DFT results

tetragonal ordered Sr0.5Ca0.5O2 (I-42d, No. 122)
functional: HSE
calculated energy band gap: 5.21 eV

delafossite CuInO2 (R-3m, No. 166)
functional: r²SCAN
calculated smallest direct band-gap energy Eg,dir: 1.18 eV

HfPt2Be (Cmcm)
functional: a learned potential, on a structure that the potential relaxed and DFT didn't
volume of the MLFF-optimized structure without DFT optimization: 14.34 Å^3/atom
energy of formation ΔEf from a machine-learned interatomic potential at the geometry optimized with that potential rather than DFT: -1.029 eV per atom
MLIP energy above competing phases (MLIP-relaxed structure, no DFT relaxation): -71 meV/atom

La3Mg (Pm-3m), (221) surface
functional: r²SCAN
work function Φ: 2.98 eV

monoclinic Rb2PtS5 (P21/m, No. 11)
functional: r2SCAN+rVV10
E_f: -0.71 eV per atom

trigonal Tl2PbTeBr2 (P3m1, No. 156)
functional: r²SCAN
calculated smallest direct band-gap energy Eg,dir: 1.34 eV

triclinic GeB4O7 (P1, No. 1)
functional: r²SCAN
magnetic moment: 0.00 μB per atom

hexagonal HfNi3Al2 (P63/mmc, No. 194)
functional: r²SCAN
magnetic moment: 0.00 μB per atom

triclinic PbAuF8 (P-1, No. 2)
functional: r²SCAN
ρ_calc: 6.29 g/cm3
energy above the lowest-energy combination of other phases: 32 meV/atom
cohesive energy of the solid: 2.84 eV per atom

rhombohedral ZrICl (R3m, No. 160)
functional: HSE
calculated energy band gap: 1.25 eV

LiBa2SrN (Cmcm)
functional: r2SCAN+rVV10
volume per atom: 38.1 Å^3/atom

monoclinic CsTcCl6 (C2/c, No. 15)
functional: r2SCAN+rVV10
E_f: -1.33 eV per atom

tetragonal TlCu2Se2 (I4/mmm, No. 139)
functional: r2SCAN+rVV10
ρ_calc: 7.86 g/cm3
energy above the lowest-energy combination of other phases: -49 meV/atom
cohesive energy of the solid: 3.52 eV per atom
D(EF): 0.43 per eV per atom

tetragonal ZrTa2ReOs2 (P4/mmm, No. 123)
functional: r²SCAN
E_f: -0.48 eV per atom

tetragonal Fe11Co3Ir2 (P4/mmm, No. 123)
functional: r²SCAN
volume per atom: 12.1 Å^3/atom

tetragonal Pu3Ru2Ag (P4/mmm, No. 123)
functional: GGA-PBE
ρ_calc: 13.75 g/cm3
energy above the lowest-energy combination of other phases: 29 meV/atom
cohesive energy of the solid: 4.44 eV per atom
D(EF): 2.52 per eV per atom

Mg2ScO2(BO3) (Cm)
functional: HSE
calculated smallest direct band-gap energy Eg,dir: 5.29 eV

orthorhombic TiSi2S4Cl3 (Imma, No. 74)
functional: r2SCAN+rVV10
magnetic moment: 0.00 μB per atom

orthorhombic FeIrO4 (Cmmm, No. 65)
functional: r²SCAN
maximum local magnetic moment: 3.72 Bohr magnetons
magnetic polarization J: 0.58 T
absolute spin polarisation at the Fermi level: 29 %
energy of the lowest non-ferromagnetic order relative to the ferromagnetic state: 5.2 meV per magnetic atom

tetragonal ordered Cd0.75Zn0.25S (P-4m2, No. 115)
functional: r²SCAN
ρ_calc: 4.63 g/cm3
energy above the lowest-energy combination of other phases: 16 meV/atom
cohesive energy of the solid: 2.90 eV per atom

tetragonal KTlSe2 (I4/mcm, No. 140)
functional: r2SCAN+rVV10
volume per atom: 28.5 Å^3/atom

tetragonal RbTaO2F2 (P4/mmm, No. 123)
functional: r2SCAN+rVV10
E_f: -3.24 eV per atom

hexagonal LaSi2 (P6/mmm, No. 191)
functional: isotropic Eliashberg theory in PBEsol
superconducting critical temperature Tc from the isotropic Eliashberg equations: 10.2 K
experiment: LaSi2 (tetragonal, I41/amd): superconducting temperature = 2.3 K

orthorhombic K3Mg4Se4Br3 (Cmc21, No. 36)
functional: r2SCANh
E_f: -1.69 eV per atom

cubic MgMoO3(SeO3) (P213, No. 198)
functional: r2SCAN+U
ρ_calc: 3.51 g/cm3

Tl-1212 TlBa2PrCu2O7
functional: r²SCAN
ρ_calc: 7.43 g/cm3
energy above the lowest-energy combination of other phases: -6 meV/atom

orthorhombic CoCr2Br6 (Pnn2, No. 34)
functional: r2SCAN+U+rVV10
ρ_calc: 4.74 g/cm3

TlHg4F5 (P4/nmm)
functional: r2SCAN+rVV10
volume per atom: 18.2 Å^3/atom

rhombohedral K2Ni2(SeO3)3 (R3m, No. 160)
functional: r2SCAN+U
magnetic moment: 0.00 μB per atom

monoclinic LuYO3 (Cm, No. 8), gap: HSE06, wavelength: 589, thickness: 500
functional: r2SCAN with independent particles and HSE06's gap
ε∞ (IPA): 3.85

Cs2CrSnCl6 (I4/mmm), u: 4.4, double counting: following, kelvin: 600
functional: PBEsol+DMFT at 600 K with U = 4.4 eV
magnetic-ion share of the DMFT DOS at the gap edge where that share is smaller (0 if gapless or if a wide band sets the gap): 67 %

cubic AgBiTe2 (Fd-3m, No. 227), no spin
functional: r²SCAN
volume per atom: 29.6 Å^3/atom
experiment: AgBiTe2 (P-3m1): volume = 29.89 Å³/atom (diffraction)